DFT results

Task: estimate the PBEsol result for spinel cadmium chromium sulfide.
Answer: lattice parameter a 10.150 Å
In the lab, it shows a = 10.21 Å (spinel).

Q: What does vdW-DF-cx give for perovskite potassium tantalate (remark: without LO-TO splitting)?
A: The maximum zone-center phonon frequency (no LO-TO splitting) is 532 cm⁻¹.
Experimentally, it has a highest zone-centre phonon of 546 cm⁻¹ (single crystal, 300 K, hyper-Raman scattering).